Calculated properties

The (11-20) surface of YNi2In in R-3m (4.4 Å film) was studied in r2SCAN, where its avg. NN distance r$_{NN}$ equals 2.521 angstrom, its distance between the top and bottom atomic planes of the slab equals 2.735 angstrom and its min. internuclear distance equals 2.449 angstrom. B at the N position ($\mathrm{B_{N}}$) in Y$_{4}$CNSe$_{2}$ in P2/m, #10 (substitution level 1/4) was studied in PBEsol, where its energy of substitution equals 3.3 eV. Within HSE06, the (100) VFr$_{2}$OF$_{5}$ surface in I4mm, #107 (6.3 Å slab) is found to have an avg. NN distance r$_{NN}$ of 2.062 angstrom, a distance between the top and bottom atomic planes of the slab of 5.449 angstrom and a min. internuclear distance of 1.588 angstrom. Cl substituting for Se in Al4C2SSe in I-4 (1 in 8) was studied in PBEsol, where its computed largest energy gap near the Fermi level equals 1.342 eV and its computed energy of the lowest unoccupied state relative to the highest occupied state equals 0.000 eV. Within r2SCAN, the (101) Bi$_{4}$Ni surface in P4/nbm, #125 (9.0 Å slab) (remark: doubtful) is found to have a N(E) within ~0.2 eV of E$_{F}$ of 0.459 states/eV per atom. the (010) Pd$_{4}$InSb$_{3}$ surface in Imm2, #44 (11.2 Å slab) was studied in HSE06, where its work function Φ equals 5.1 eV. A thin (001)-oriented layer of NiCo (film thickness ca. 8 Å, Miller–Bravais indices {10-11} in the underlying hexagonal lattice) was studied in OFR2, where its work function Φ equals 4.9 eV. Mn at the Ag position ($\mathrm{Mn_{Ag}}$) in chalcopyrite GaAgS$_{2}$ (substitution level 1/8) was studied in PBEsol (remark: doubtful: the moment doesn't fit the electron count, so bands are partly filled on this k-mesh), where its computed largest energy gap near the Fermi level equals 0.686 eV and its computed energy of the lowest unoccupied state relative to the highest occupied state equals 0.000 eV. When undoped GaAgS2 (I-42d) is measured, the band gap is 2.7 eV (77 K, photoluminescence excitation). the (010) SnZnKCs surface in Ama2, #40 (12.3 Å slab) was studied in r2SCAN, where its E$_{vac}$ − E$_{CBM}$ equals 2.2 eV. Within PET-OMat-S (machine-learned potential), Au at the Ni position ($\mathrm{Au_{Ni}}$) in InAgNi$_{4}$ in F$\bar{4}$3m, #216 (substitution level 1/16) (remark: not the ground state) is found to have an energy of substitution of 0.2 eV. Y6AsSb5 in C2/m was studied in r2SCAN, where its lattice parameter along the a axis equals 7.535 angstrom, its cell parameter along the b axis equals 13.04 angstrom, its unit-cell parameter c equals 7.531 angstrom, its mass per unit volume equals 5.796 g cm⁻³, its avg. NN distance r$_{NN}$ equals 3.021 angstrom and its interaxial angle β in the conventional cell equals 109.5 deg. Within LDA, the (100) surface of NbPd4 in I4/m (15.6 Å film) is found to have a work function Φ of 4.8 eV. P at the Se position ($\mathrm{P_{Se}}$) (site 3 of 3) in TiZr$_{2}$Se$_{3}$Te$_{3}$ in P3m1, #156 (substitution level 1/12) was studied in r²SCAN+D3(BJ), where its energy of substitution equals 1.8 eV. the (001) Sc$_{3}$As$_{2}$Se surface in Immm, #71 (11.5 Å slab) was studied in PET-OMat-S (machine-learned potential), where its surface energy per unit area equals 1.5 J/m². A neutral Sn vacancy defect ($\mathrm{v_{Sn}}$) (4-fold site) in Sn$_{3}$ZnPt$_{4}$Ca$_{2}$ in P$\bar{4}$m2, #115 (30-atom supercell, elemental reference states) was studied in r²SCAN+SOC (remark: doubtful: it includes the strain energy of another functional's geometry), where its defect formation enthalpy ΔH$_{f}$ equals 2.2 eV. the (001) Ti$_{3}$Sc surface in Cmcm, #63 (7.0 Å slab) was studied in MACE-MPA-0 (machine-learned potential), where its surface energy per unit area equals 1.5 J/m². Within PBEsol, the (11$\bar{2}$0) Sn$_{4}$CuAu$_{2}$Co surface in P3m1, #156 (6.2 Å slab) is found to have a surface energy per unit area of 1.0 J/m². A freestanding sheet of Pd$_{2}$CrO$_{6}$ was studied in r2SCAN, where its work function Φ equals 7.7 eV. TiAgCuMgS$_{4}$ in I$\bar{4}$, #82 was studied in r2SCAN, where its formation enthalpy equals -1.0 eV per atom. the (110) Ag$_{5}$Zr surface in P4/mmm, #123 (8.3 Å slab) was studied in HSE06 (remark: doubtful: it includes the strain energy of another functional's geometry), where its surface energy per unit area equals 1.1 J/m². Within PBEsol, In substituting for Nb in L12 NbRu3 in Pm-3m (1 in 8) is found to have a N(E) within ~0.4 eV of E$_{F}$ of 1.142 states/eV per atom. Within r2SCAN, the (311) GaSc$_{3}$ surface in Pm$\bar{3}$m, #221 (7.8 Å slab) is found to have a work function Φ of 3.4 eV. Al$_{3}$AgNi in R3m, #160 was studied in HSE06, where its computed energy band gap equals 0.0 eV. Ag$_{2}$SeO$_{3}$ in P2$_{1}$/c, #14 was studied in MGGAC, where its computed largest energy gap near the Fermi level equals 2.155 eV and its computed energy of the lowest unoccupied state relative to the highest occupied state equals 2.155 eV. As measured, it has a band gap of 3.72 eV (powder, diffuse reflectance). Al at the Ge position ($\mathrm{Al_{Ge}}$) in Cu$_{2}$GeSe$_{3}$ in P31m, #157 (substitution level 1/6) was studied in HSE06, where its N(E) within ~0.4 eV of E$_{F}$ equals 0.168 states/eV per atom. Within PET-MAD-S 1.6 (machine-learned potential), Bi$_{2}$PdY$_{6}$ in P$\bar{6}$2m, #189 (remark: without LO-TO splitting) is found to have a highest-frequency Γ mode without LO–TO splitting of 165 cm-1. Within r2SCAN, CoRh$_{3}$Zr$_{4}$ in Pm, #6 is found to have a N(E) within ~0.4 eV of E$_{F}$ of 0.613 states/eV per atom. Within LDA, vanadium at the Ge position in half-Heusler PtTiGe in F$\bar{4}$3m, #216 (doped with 25% vanadium) (remark: doubtful: the moment doesn't fit the electron count, so bands are partly filled on this k-mesh) is found to have a total magnetization of the cell of 1.559 Bohr magnetons and a highest spin magnetic moment among all atomic sites of 1.837 Bohr magnetons. Within TM, the (001) surface of PtPS in P213 (8.7 Å film) is found to have a N(E) within ~0.2 eV of E$_{F}$ of 0.354 states/eV per atom. Within PBEsol, RbCo3O6 in C2/m is found to have a mean atomic volume of 13 A^3/atom. A neutral F vacancy in a sheet of ZrP2O6F2 (33-atom cell) was studied in HISS, where its computed largest energy gap near the Fermi level equals 4.206 eV, its computed energy of the lowest unoccupied state relative to the highest occupied state equals 4.206 eV, its total magnetization of the cell equals 1 Bohr magnetons and its highest spin magnetic moment among all atomic sites equals 0.156 Bohr magnetons. Within rigid-ion Morse (force field), the (001) perovskite CrScO$_{3}$ surface (5.0 Å slab) (remark: not the ground state) is found to have a surface energy per unit area of 2.4 J/m².